According to r2SCAN, Ca2C3 (C2/m) has a formation energy of -0.26 eV per atom. According to r²SCAN+rVV10, EuTaO4 (C2/c) has a density of 8.74 g/cm³, an energy above competing phases of -48 meV/atom and a cohesive energy of 7.01 eV/atom. At the r2SCAN level, orthorhombic TaMn$_6$Ir$_6$ (Cmmm, no. 65) shows a formation energy of -0.48 eV per atom. At the r2SCAN level, trigonal LaYCl$_6$ (P-3, no. 147) shows a volume of 25.5 Å³ per atom. According to r2SCAN, trigonal OsCuAl$_3$ (P3m1, no. 156) has a formation energy of -0.37 eV per atom. At the r2SCAN level, tetragonal MnNbN (P4/nmm, no. 129) shows a formation energy of -0.81 eV per atom. According to r2SCAN, Ce2RhPt4Si3 (P4/nmm) (remark: the magnetic order is undecided) has a net magnetic moment of 0.02 μB per atom. At the r2SCAN level, Pd2ZrGa (Fm-3m) shows a density of 9.39 g/cm³ and a states at Fermi level of 0.65 per eV per atom. At the r2SCAN level, B2 UAs shows a volume of 22.2 Å³ per atom. In the lab, UAs (Fm-3m) shows a volume of 23.96 Å³/atom (diffraction). According to r²SCAN+U, monoclinic Cu$_2$NiF$_6$ (P2$_1$/c, no. 14) has a net magnetic moment of 0.00 μB per atom. At the PBEsol level, tetragonal Ra$_2$AgO$_4$ (I4/mmm, no. 139) shows a net magnetic moment of 0.00 μB per atom. At the r²SCAN+U level, orthorhombic TlMn$_2$F$_5$ (Cmmm, no. 65) shows a volume of 14.8 Å³ per atom. At the r2SCAN level, tetragonal LaMnSiO (P4/nmm, no. 129) shows a net magnetic moment of 0.00 μB per atom. At the r²SCAN+rVV10 level, rhombohedral Mg$_2$CdF$_6$ (R-3, no. 148) shows a bulk modulus of 42 GPa. At the r²SCAN+rVV10 level, Na2PdTe2 (Immm) shows a formation energy of -0.77 eV per atom. According to r²SCAN+rVV10, monoclinic Pb$_2$(C$_2$O$_4$)F$_2$ (C2/m, no. 12) has a density of 6.21 g/cm³, an energy above competing phases of 72 meV/atom and a cohesive energy of 5.16 eV/atom. At the HSE06 level, monoclinic SrTaO$_2$N (Cc, no. 9) shows a volume of 13.1 Å³ per atom. At the r²SCAN+rVV10 level, cubic Tl$_2$CuSbSe$_3$ (P2$_1$3, no. 198) shows a density of 6.92 g/cm³ and a cohesive energy of 3.12 eV/atom. According to r2SCAN, monoclinic GePN$_3$ (Cc, no. 9) has a volume of 12.0 Å³ per atom. At the PBE level, scheelite-type RbTcO$_4$ (I4$_1$/a, no. 88) shows a formation energy of -1.77 eV per atom. According to r2SCAN, GdAl4 (Imma) has a net magnetic moment of 0.00 μB per atom. At the r2SCAN level, hexagonal Y$_5$Ir$_3$ (P6$_3$/mcm, no. 193) shows a volume of 23.4 Å³ per atom. According to r2SCAN, hexagonal Na$_3$Nb$_4$O$_8$ (P-6m2, no. 187) has a density of 5.37 g/cm³, a cohesive energy of 5.97 eV/atom and a states at Fermi level of 0.12 per eV per atom. At the r2SCAN level, monoclinic Na$_2$AcCmPo$_4$ (P2/m, no. 10) shows a calculated band gap of 1.70 eV. According to r²SCAN+rVV10, monoclinic Rb$_3$LiBe$_4$As$_4$ (P2$_1$/m, no. 11) has a bulk modulus of 22 GPa. According to r2SCAN, Na5CoO4F2 (P-1) has a largest atomic moment of 2.86 μB, a magnetisation of 0.00 T and a lead of parallel spins over the best other order of -44 meV per magnetic atom. At the r2SCAN level, trigonal Cs$_2$KBiBr$_6$ (P-3m1, no. 164) shows an electronic permittivity by r2SCAN of 3.00. According to r2SCAN, monoclinic LiBe$_2$(BO$_3$)F$_2$ (C2, no. 5) has a volume of 10.6 Å³ per atom. At the HSE06 level, monoclinic Mg$_2$AlO$_2$(BO$_3$) (P2/m, no. 10) shows a calculated band gap of 7.21 eV. At the HSE06 level, trigonal SrBi$_2$O$_6$ (P-31m, no. 162) shows a calculated least direct gap of 3.05 eV and a density of 6.97 g/cm³. At the r2SCAN level, the (001) facet of tetragonal YRh$_2$Ge$_2$ (I4/mmm, no. 139) shows a surface energy of 1.29 J/m². At the r2SCAN level, Cr2Be3Ga (R-3m) shows a bulk modulus of 106 GPa.